In the lab, PdSn2 (I41/acd) shows a formation enthalpy of -150 kJ/mol (at 300 K, by direct drop calorimetry). At the DFT (r2SCAN) level, PdSn2 (I41/acd) shows a formation enthalpy of -0.33 eV atom⁻¹. At the HSEsol level, Cs3RbAu4 (P-3m1) shows a formation enthalpy of -0.13 eV atom⁻¹. At the DFT (r2SCAN) level, LaPd4Sb12 (Im-3) shows a formation enthalpy of -0.34 eV atom⁻¹. According to DFT (r2SCAN), ZrFeP (Pnma) has a formation enthalpy of -1.02 eV atom⁻¹. At the r²SCAN+rVV10 level, Al3AsO6 (R-3) shows a formation enthalpy of -2.85 eV atom⁻¹. According to DFT (r2SCAN), Gd2GaAl3 (R-3m) has a formation enthalpy of -0.59 eV atom⁻¹. In experiments on KI (Fm-3m), the formation enthalpy is -80 kcal/mol. According to DFT (r2SCAN), KI (potassium iodide) (P63/mmc) (spin polarization neglected) has a formation enthalpy of -1.69 eV atom⁻¹. At the DFT (r2SCAN) level, Ca4MnTe5 (R-3m) shows a formation enthalpy of -1.62 eV atom⁻¹. At the DFT (r2SCAN) level, CsNaAgF6 (P4/nmm) shows a formation enthalpy of -1.93 eV atom⁻¹. At the DFT (r2SCAN) level, LiHfIrAu (F-43m) shows a formation enthalpy of -0.59 eV atom⁻¹. According to r²SCAN+rVV10, MgMn4Te5 (C2221) has a formation enthalpy of -0.63 eV atom⁻¹. According to DFT (r2SCAN), Hf2N (dihafnium nitride) (P42/mnm) has a formation enthalpy of -1.35 eV atom⁻¹.